PBEsol gives carbon-site phosphorus (site 6 of 8) in trigonal TiSiC2 [P3m1] (substitution level 1/24) a theoretical widest gap near the Fermi level of 0.906 eV and a theoretical gap between filled and empty levels of 0.000 eV.

PBE0 predicts that tetragonal AlPS2Se2 [P-4] has a theoretical widest gap near the Fermi level of 3.394 eV and a theoretical gap between filled and empty levels of 3.394 eV.

PBE predicts that a neutral oxygen vacancy defect (site 1 of 10) in monoclinic TaNbAs2O10 [Pm] (28-atom supercell) has a theoretical widest gap near the Fermi level of 2.136 eV and a theoretical gap between filled and empty levels of 2.136 eV.

LDA gives niobium-site ruthenium in rhombohedral LiNbF6 [R-3] (substitution level 1/4) (remark: doubtful: it relaxed to a cell whose proportions differ from the given one's by over 8%) a theoretical widest gap near the Fermi level of 2.233 eV and a theoretical gap between filled and empty levels of 1.114 eV.

PBE+D3(BJ) predicts that aluminum-site tin (5-fold site) in orthorhombic Al2SiO5 [Pnnm] (substitution level 1/8) has a theoretical widest gap near the Fermi level of 2.454 eV and a theoretical gap between filled and empty levels of 0.035 eV. Experimentally, undoped Al2SiO5 (andalusite, Pnnm) has a band gap of 9.2 eV (300 K, normal-incidence specular reflectance).

PBE gives nitrogen-site oxygen (site 6 of 8) in monoclinic Ge3Si3N8 [Pm] (substitution level 1/16) a theoretical widest gap near the Fermi level of 2.860 eV and a theoretical gap between filled and empty levels of 0.000 eV.

HSE06@PBE gives rhombohedral GaAl5N6 [R3] a theoretical widest gap near the Fermi level of 4.915 eV and a theoretical gap between filled and empty levels of 4.915 eV.

PBE predicts that neutral cadmium on the magnesium site in trigonal MgCdTe2 [P3m1] (36-atom supercell) has a theoretical widest gap near the Fermi level of 1.339 eV and a theoretical gap between filled and empty levels of 1.339 eV.

PBEsol gives indium-site tin in rhombohedral AlInO3 [R3c] (substitution level 1/8) a theoretical widest gap near the Fermi level of 2.145 eV and a theoretical gap between filled and empty levels of 0.000 eV.

PBEsol predicts that rhombohedral ZnCdC2O6 [R-3] has a theoretical widest gap near the Fermi level of 3.280 eV and a theoretical gap between filled and empty levels of 3.280 eV.

HSE06@PBE gives Al substituting for Ge (next to 2 S and 1 Se) in Ge2SSe [P21/m] (1 in 16) (remark: doubtful) a theoretical widest gap near the Fermi level of 0.647 eV. In the lab, undoped Ge2SSe (alloy, Pnma) shows a band gap of 1.38 eV (polarised absorption and photoreflectance).

LDA predicts that a neutral zinc vacancy defect (site 1 of 2) in monoclinic CdHg2Zn2Te5 [Cm] (30-atom supercell) has a theoretical widest gap near the Fermi level of 0.326 eV and a theoretical gap between filled and empty levels of 0.000 eV.

PBE0@PBE predicts that neutral zinc on the cadmium site (site 1 of 2) in monoclinic CdZn2Te3 [Cm] (36-atom supercell) has a theoretical widest gap near the Fermi level of 2.400 eV and a theoretical gap between filled and empty levels of 2.400 eV.

PBE predicts that orthorhombic TiSiO4 [Pnc2] has a theoretical widest gap near the Fermi level of 2.201 eV and a theoretical gap between filled and empty levels of 2.201 eV.

WC predicts that trigonal InScAl4N6 [P3m1] has a theoretical widest gap near the Fermi level of 1.627 eV and a theoretical gap between filled and empty levels of 1.627 eV.

LDA gives orthorhombic GeSiO4 [Cmmm] a theoretical widest gap near the Fermi level of 3.116 eV and a theoretical gap between filled and empty levels of 3.116 eV.

HSE06@PBE predicts that B substituting for Si (site 2 of 2) in HfZrSi2O8 [I-4m2] (1 in 8) has a theoretical widest gap near the Fermi level of 5.502 eV, a theoretical gap between filled and empty levels of 0.957 eV, a net spin moment of the cell of 1 μB and a largest spin moment on one atom of 0.128 μB.

PBE predicts that barium-site strontium (site 1 of 2) in orthorhombic Ba3HfTi2O9 [Pmm2] (substitution level 1/6) has a theoretical widest gap near the Fermi level of 2.215 eV and a theoretical gap between filled and empty levels of 2.215 eV.

PBE0@PBE predicts that Al substituting for Ga (4-fold site) in Ga4SnO8 [C2/m] (1 in 8) has a theoretical widest gap near the Fermi level of 4.861 eV and a theoretical gap between filled and empty levels of 4.861 eV.

HSE06@PBE gives a neutral S interstitial in ZnS [Cm] (30-atom cell) a theoretical widest gap near the Fermi level of 2.461 eV and a theoretical gap between filled and empty levels of 2.461 eV. In experiments on undoped ZnS (sphalerite, F-43m), the band gap is 3.6 eV.

PBE predicts that a neutral Sc vacancy (site 1 of 2) in Sc2InAl3N6 [Amm2] (24-atom cell) (remark: doubtful: the moment doesn't fit the electron count, so bands are partly filled on this k-mesh) has a theoretical widest gap near the Fermi level of 1.799 eV and a theoretical gap between filled and empty levels of 0.000 eV.

PBEsol predicts that a neutral As vacancy (site 4 of 5) in In6AlP2As5 [P1] (28-atom cell) has a theoretical widest gap near the Fermi level of 0.308 eV and a theoretical gap between filled and empty levels of 0.000 eV.

PBE+D3 gives the neutral selenium self-interstitial in rhombohedral In2SeS [R3m] (28-atom supercell) a theoretical widest gap near the Fermi level of 0.769 eV and a theoretical gap between filled and empty levels of 0.769 eV.

PBE predicts that orthorhombic InP [Imm2] ((110) biaxial strain, ε∥ = -1.2%) has a theoretical widest gap near the Fermi level of 0.479 eV and a theoretical gap between filled and empty levels of 0.479 eV. When unstrained InP (zincblende, F-43m) is measured, the band gap is 1.34 eV (300 K).